Simulation summary

Calculations on Cd4S3Se (space group Pmm2) (-0.8% biaxial strain in the (001) plane) with DFT-PBE yield a lowest zone-center optical phonon frequency (negative if imaginary) of 40.62 cm-1.

Calculations on LiMnOS (space group #160) (under 8 GPa pressure) with DFT-PBE yield a total magnetic moment per atom of 0.60 μ_B/atom.

Calculations on AlBNAs (space group #187) (under uniaxial strain of +2% in the [11-20] direction) with PBE+D3(BJ) yield a volume of 15.1 Å³ per atom.

Calculations on GeSi2N4 (space group Pm) with DFT (LDA) yield an average electron effective mass of 0.42 m0.

Experiment gives Bi4Se3 (R-3m) a = 4.27, c = 39.97 Å (laitakarite type). With rev-vdW-DF2, we obtain for laitakarite (Bi4Se3) (space group R-3m) a cell parameter a of 4.302 angstrom, a c-axis length of 40.19 angstrom, a volumetric mass density of 8.296 g/cm^3 and an average distance from each atom to its closest neighbor of 2.978 angstrom.

Calculations on SrTi2HfO6 (space group #155) (under 6 GPa pressure) with hybrid DFT (HSE06) yield a maximum spin magnetic moment on a single atom of 0.608 μB.

Experimentally, AuCu (P4/mmm) has a volume of 14.39 Å³/atom (diffraction). Calculations on AuCu (space group #38) with DFT-PBEsol yield a volume of 15.3 Å³ per atom.

With hybrid DFT (HSE06), we obtain for LaScTa2O8 (space group #8) a calculated Eg of 4.91 eV.

With GFN1-xTB (tight binding), we obtain for HfTi4V2N7 (space group #160) (-2.25% (0001) biaxial strain) (remark: doubtful: it relaxed to a cell whose proportions differ from the given one's by over 8%) a total energy per atom referenced to zero strain of 14.27 meV atom⁻¹ and an average in-plane normal stress (+ tensile, − compressive) of -12.48 GPa.

Calculations on Fe13Co3 (space group P4/mmm) (-1.5% biaxial strain in the (001) plane) with DFT-PBE yield an electronic density of states near the Fermi level (within about 0.4 eV) of 0.666 states/eV per atom, a spin polarisation near the Fermi level of -1.99 %, a maximum spin magnetic moment on a single atom of 2.593 μB, a total energy per atom referenced to zero strain of 3.598 meV atom⁻¹ and an average in-plane normal stress (+ tensile, − compressive) of -3.548 GPa.

With DFT (r2SCAN), we obtain for BAl2N3 (space group #186) a volume of 9.0 Å³ per atom.

With PBE+D3(BJ), we obtain for CaC2-type LaC2 an electronic density of states near the Fermi level (within about 0.2 eV) of 0.300 states/eV per atom, a mean magnitude of the group velocity on the Fermi surface of 8.367 10⁵ m/s, a Hill shear modulus of 34.88 GPa, an isotropic Young's modulus in the Voigt–Reuss–Hill (VRH) scheme of 93.81 GPa, a second-order elastic constant C11 of 141.8 GPa and a second-order elastic constant C12 of 88.66 GPa.

Experimentally, AlSb (F-43m) at ambient pressure has a volume of 28.86 Å³/atom (diffraction). With PBEsol+D3(BJ), we obtain for AlSb (space group #166) (under 2 GPa pressure) a volume of 20.7 Å³ per atom.

Calculations on Hf3P2S3 (space group #189) (-4.5% (0001) biaxial strain) with DFT-PBE yield a volume of 18.2 Å³ per atom.

With hybrid DFT (HSE06), we obtain for TiTaO4 (space group #113) a total magnetic moment per atom of 0.17 μ_B/atom.

Calculations on Fe3GaC (space group #221) (FM) with DFT-PBEsol (remark: doubtful: it includes the strain energy of another functional's geometry) yield a ΔHf of -0.11 eV per atom.